Computed values

Compound  Space group  Case  experiment  Functional  Remark  Result
FeMn3Se6  R3  -  -  r2SCAN meta-GGA  -  μ_0M_s 0.40 T; spin polarisation at the Fermi level 100 %
CsKSiSe2S  C2/m  -  -  r²SCAN+rVV10 shifted to the HSE06 gap  -  optical absorption edge at 1 μm⁻¹ (direct transitions only) 3.82 eV; calculated absorption threshold measured from the band-gap energy 0.38 eV; optical absorption edge at 10 μm⁻¹ (direct transitions only) 4.33 eV; 589 nm absorption coefficient due to k-conserving transitions 0.00 per μm; ideal solar cell efficiency for a 0.5 μm thick absorber with direct absorption only 0.3 %
Ir2Hf2La  I4/mmm  -  -  r2SCAN meta-GGA  -  mean Bader basin volume V_Bader of La 22.9 Å³; mean Bader basin volume V_Bader of Hf 15.2 Å³; mean Bader basin volume V_Bader of Ir 29.4 Å³
InBa2Ge3  Cm  -  -  r2SCAN meta-GGA  -  closest Ge–Ge contact distance 2.56 angstrom; first-neighbor distance r(In–Ge) 2.69 angstrom; first-neighbor distance r(Ba–Ge) 3.30 angstrom
Ti3Nb3Si2  R32  -  -  r2SCAN meta-GGA  -  Drude plasma energy ħΩ_p 3.43 eV; root mean square (RMS) electron velocity on the Fermi surface 2.43 ×10⁵ m/s; ρλ 10.9 ×10⁻¹⁶ Ω m²; minimum plasma frequency 3.35 eV; maximum plasma energy ħω_p 3.59 eV; ρλ product along the best axis 9.95 ×10⁻¹⁶ Ω m²
Gd4Ba3O9  R32  -  -  HSE06 hybrid DFT  -  calculated smallest direct gap 4.60 eV
Mg3Cu2Ga4  C2/m  -  -  r2SCAN meta-GGA  -  CIELAB lightness L* 86; redness (a*) -2; CIELAB b* -3; chroma (C*ab) 3
GaIn6Mg10  P-31m  -  -  r2SCAN meta-GGA  -  partial DOS of In 5s states at EF per eV and In atom 0.092; partial DOS of In 5p states at EF per eV and In atom 0.67; partial DOS of Ga 4s states at EF per eV and Ga atom 0.089; partial DOS of Ga 4p states at EF per eV and Ga atom 0.59
InPd4Ca2Ge3  P-4m2  -  -  r2SCAN meta-GGA  -  stiffness coefficient c11 123 GPa; stiffness coefficient c12 62.9 GPa; stiffness coefficient c13 92.6 GPa; stiffness coefficient c33 139 GPa; stiffness coefficient c44 31.3 GPa; stiffness coefficient c66 25.7 GPa
AlRu5Ge4  P4/mmm  -  -  r2SCAN meta-GGA  -  mean Bader basin volume V_Bader of Ru 16.4 Å³; mean Bader basin volume V_Bader of Al 5.2 Å³; mean Bader basin volume V_Bader of Ge 12.0 Å³
W3AlO8  P-1  -  -  r²SCAN+U  One compound that might be among its lowest competing phases, W8O21 (from the Materials Project, space group Pbam, with 116 atoms in its primitive cell), went uncalculated, so the energy above the hull may be too low  E_hull 55 meV per atom
FePS  P2/m  -  -  r2SCAN meta-GGA  -  average volume per atom 13.4 A^3/atom
Rh3MgO6  P2/m  -  -  r2SCAN meta-GGA  -  electric field gradient Vzz at Mg 3.22 ×10²¹ V/m²; EFG asymmetry parameter η at the Mg site 0.12; magnitude of e²qQ/h at the Mg site 15.5 MHz; frequency of the uppermost Mg NQR line 4.63 MHz
Rh3Cu5  Cmmm  -  -  r2SCAN meta-GGA  -  μ_0M_s 0.26 T; spin polarisation at the Fermi level -45 %
ZnRhNi  P-3m1  -  -  r2SCAN meta-GGA  -  Drude plasma energy ħΩ_p 3.99 eV; root mean square (RMS) electron velocity on the Fermi surface 4.33 ×10⁵ m/s; ρλ 18.0 ×10⁻¹⁶ Ω m²; minimum plasma frequency 3.82 eV; maximum plasma energy ħω_p 4.32 eV; ρλ product along the best axis 18.0 ×10⁻¹⁶ Ω m²
IrLa4TeS2  P2/m  193Ir Mössbauer spectrum  -  r²SCAN+rVV10  -  Ir isomer shift relative to Ir metal 3.42 mm/s
Sn2RhSc6  P-62m  -  -  r2SCAN meta-GGA  -  first-neighbor distance r(Sc–Rh) 2.67 angstrom; first-neighbor distance r(Sc–Sn) 3.06 angstrom
C21H15NS  P-1  -  -  r²SCAN+rVV10  -  magnitude of e²qQ/h at the S site 29.6 MHz; frequency of the uppermost S NQR line 16.7 MHz
NdN  Fm-3m  -  Debye temperature 300 K  r2SCAN meta-GGA  -  B/G 1.43; vl 6.09 km s⁻¹; transverse wave speed cT 3.66 km s⁻¹; mean acoustic wave velocity 4.05 km s⁻¹; θ_Debye 468 K; amorphous limit of the lattice thermal conductivity 1.1 W/mK
hexagonal Ni7La2  -  -  Debye temperature 280 K (hexagonal Ce2Ni7 type, single crystal, calorimetric, relaxation calorimetry)  r2SCAN meta-GGA  metallic, and in good metals electrons carry most of the heat  B/G 2.74; vl 4.74 km s⁻¹; transverse wave speed cT 2.35 km s⁻¹; mean acoustic wave velocity 2.63 km s⁻¹; θ_Debye 320 K; amorphous limit of the lattice thermal conductivity 0.88 W/mK
Ba(ClO3)2·H2O  C2/c  -  -  r2SCAN meta-GGA  -  electron effective mass at 2° from the normal to the ab plane 1.4 m₀; electron effective mass in a direction tilted 2 degrees from the a axis 2.6 m₀; effective mass of electrons along the crystallographic b axis 19 m₀
BiY4SeS2  P2/m  -  -  r2SCAN meta-GGA  -  average imaginary part of the interband relative permittivity (800–2500 nm) 20
Ni2MnTa  P4/mmm  -  -  r2SCAN meta-GGA  -  shear modulus of elasticity 103 GPa; elastic modulus 263 GPa; Poisson's ratio ν 0.28; density ρ 11.7 g/cm³; bulk modulus −V(∂P/∂V) 201 GPa; A^U 0.98
ZnCeTlTe3  Cmcm  -  -  r²SCAN+rVV10  -  average volume per atom 33.2 A^3/atom
ZnPt2Nb  P4/mmm  -  -  r2SCAN meta-GGA  -  average volume per atom 15.2 A^3/atom
Cd2SrRb2Te4  C2/m  -  -  r²SCAN+rVV10  -  heat of formation -1.16 eV atom⁻¹
Co4CaSb12  Im-3  -  -  r2SCAN meta-GGA  -  number of 3d electrons per cobalt atom in filled states 8.0; occupied Co 3d band center relative to the Fermi level -2.19 eV; number of 5s electrons per antimony atom in filled states 1.7; occupied Sb 5s band center relative to the Fermi level -9.81 eV; number of 5p electrons per antimony atom in filled states 3.4; occupied Sb 5p band center relative to the Fermi level -3.69 eV
BiPd2  I4/mmm  -  -  r2SCAN meta-GGA  -  number of 4d electrons per palladium atom in filled states 9.4; occupied Pd 4d band center relative to the Fermi level -2.62 eV; number of 6s electrons per bismuth atom in filled states 1.8; occupied Bi 6s band center relative to the Fermi level -11.07 eV; number of 6p electrons per bismuth atom in filled states 3.0; occupied Bi 6p band center relative to the Fermi level -3.90 eV
Co3(PO4)2·H2O  P2_1/c  -  -  r²SCAN+U  -  band-gap shift per unit pressure -47.0 meV/GPa; calculated V(dE_g/dV) 3.36 eV; calculated derivative of the smallest direct gap with respect to ln V 3.61 eV; d ln M/d ln V 0.06; bulk modulus −V(∂P/∂V) 71.4 GPa
BiRh4Sc3  R-3m  -  -  r2SCAN meta-GGA  -  wavelength of the reflectance dip 400 nm; minimum reflectance of the dip 37 %
C21H28N2O6  P1  -  -  r²SCAN+rVV10  -  E(VB) − E(VB−1) 0.19 eV
Ga3RhHf2  Cm  -  -  r2SCAN meta-GGA  -  heat of formation -0.64 eV atom⁻¹